[HSE06 hybrid DFT] Cs2PbSn2Te4 in C2/m: mean atomic volume = 40.8 Å³/atom
[rMS-RPBEl] WSnS4 in Cm, sheet, 1 layer: computed band gap E_g = 0.00 eV
[MACE-MPA-0 (machine-learned potential)] monoclinic Ti₃NbAl₈ in Cm: transverse sound velocity v_t of the polycrystalline aggregate = 4.437 km s⁻¹, Debye temperature from elastic constants = 584.1 K
[DFT (PBEsol)] tetragonal YScCu in P4/nmm: computed band gap E_g = 0.00 eV
[MACE-MPA-0 (machine-learned potential)] tetragonal La₅Ag₄Cu in P4/mmm: mean atomic volume = 27.4 Å³/atom
[SOGGA] Sc2Sb in P4/nmm, (101) surface, 3.7 Å film: density of states within about 0.2 eV of the Fermi energy = 2.142 states/eV per atom
[r2SCAN+SOC] L12 TiPd3 in Pm-3m, Cd substituting for Pd, 1 in 24: substitutional energy = 1.58 eV
[r2SCAN+SOC] (100)-oriented tetragonal LaRhPF surface in P4/nmm, 9.7 Å thick layer: density of states within about 0.2 eV of the Fermi energy = 0.276 states/eV per atom
[r2SCAN meta-GGA] Li3NbO4 in I-43m: lattice constant a = 8.386 Å; vs experimental value: a = 8.412 Å (295 K, diffraction)
[PET-OMat-S (machine-learned potential)] GdB4 in P4/mbm, N substituting for B (site 3 of 3), 1 in 32: substitutional energy = 2.11 eV
[DFT (PBEsol)] CaRhPtGa2 in P4/nmm, (100) surface, 4.2 Å film: work function Φ = 3.63 eV
[r2SCAN meta-GGA] Sc4Rh2CuZn in R-3m, neutral Sc vacancy (8-fold site), 32-atom cell: density of states within about 0.4 eV of the Fermi energy = 0.622 states/eV per atom
[r2SCAN meta-GGA] CoPS in Pmn21: lattice constant a = 3.370 Å, b = 4.436 Å, c-axis lattice parameter = 5.386 Å, D_calc = 5.030 g/cm3, nearest-neighbor distance averaged over all atoms = 2.184 Å, P–neighbour distance averaged over the 4 closest atoms = 2.211 Å; vs experimental value: CoPS (pyrite-type derivative, tetragonal): density 5.08 g/cm³ (298 K, X-ray density)
[r2SCAN meta-GGA] monoclinic Pb₇SnS₄Se₄ in P2/m, neutral antisite Se on the S sublattice (site 2 of 3), 32-atom simulation cell, with respect to the elemental phases: ΔE_f = -0.05 eV
[HSE06 hybrid DFT] BaV2P4O14 in P-1, Ti substituting for V, 1 in 4 (remark: doubtful): computed maximum gap around the Fermi energy = 2.053 eV
[N12] monoclinic La₃Pt₄Zn₄ in C2/m, substitutional Ga impurity at the Zn site, 1/12 substitution (remark: doubtful: it includes the strain energy of another functional's geometry): substitutional energy = -0.56 eV
[PET-OMat-S (machine-learned potential)] Hf2TiSiGe in Pmc21: B_0 = 139 GPa
[DFT-LDA] orthorhombic YScSb₂ in Pmmn: density of states within about 0.2 eV of the Fermi energy = 0.152 states/eV per atom
[SevenNet-l3i5 (machine-learned potential)] triclinic In₄AlAsSb₄ in P1, substitutional Pb impurity at the In site (site 4 of 4), 1/12 substitution: substitutional energy = 0.45 eV
[SG4] tetragonal Au₆Ag in P4/mmm, substitutional Ni impurity at the Au site (12-fold site), 1/24 substitution: density of states within about 0.4 eV of the Fermi energy = 0.381 states/eV per atom
[HISS] (010)-oriented monoclinic Al₂NP surface in Cm, 6.9 Å thick layer: computed minimum vertical band gap = 2.993 eV
[HSE06 hybrid DFT] TaW6 in I4/mmm: density of states within about 0.2 eV of the Fermi energy = 0.289 states/eV per atom
[HSE06 hybrid DFT] monoclinic BaBOF₃ in P2₁/c, substitutional Ni impurity at the B site, 1/8 substitution: computed maximum gap around the Fermi energy = 3.722 eV, computed highest occupied to lowest unoccupied eigenvalue gap = 3.592 eV, net μ_spin per cell = 3 μ_B, largest on-site spin moment = 2.080 μ_B
[mBEEF] monoclinic PdNb₂S₆ in C2/m, substitutional Br impurity at the S site (site 2 of 3), 1/18 substitution (remark: doubtful: it includes the strain energy of another functional's geometry): substitutional energy = 0.19 eV
[SG4] orthorhombic Sc₄CuAg₅ in Cmmm: density of states within about 0.4 eV of the Fermi energy = 0.692 states/eV per atom, Sc₂Ag₃–Sc₂Cu₃ mixing energy (I4/mmm endmembers as reference) = 13.74 meV/atom
[HSE06 hybrid DFT] monoclinic ZnMoO₄ in C2/m, substitutional N impurity at the O site (site 3 of 5), 1/16 substitution: substitutional energy = 4.70 eV
[HISS] (001)-oriented monoclinic AgInSn₃ surface in C2/m, 11.6 Å thick layer: work function Φ = 4.15 eV
[DFT (PBEsol)] (101)-oriented tetragonal V₅Pt₄Ni surface in P4/mmm, 10.5 Å thick layer: density of states within about 0.2 eV of the Fermi energy = 1.287 states/eV per atom
[SCAN+rVV10] BaRhAl6 in P4/mmm, Tl substituting for Al (next to 5 Al), 1 in 24: density of states within about 0.4 eV of the Fermi energy = 0.357 states/eV per atom
[MACE-MPA-0 (machine-learned potential)] cubic Ru₄Cu₃O₁₂ in Im-3, substitutional N impurity at the O site, 1/24 substitution: substitutional energy = 2.65 eV
[r2SCAN+SOC] tetragonal Pt₃Ge in I4/mcm: mean atomic volume = 15.3 Å³/atom
[PBEsol+DMFT] TiS3 in P21/m, Cr substituting for S (site 3 of 3), 1 in 24: largest paramagnetic-state d-shell local moment at long times = 3.743 μ_B, largest unscreened (instantaneous) d-shell local moment = 3.888 μ_B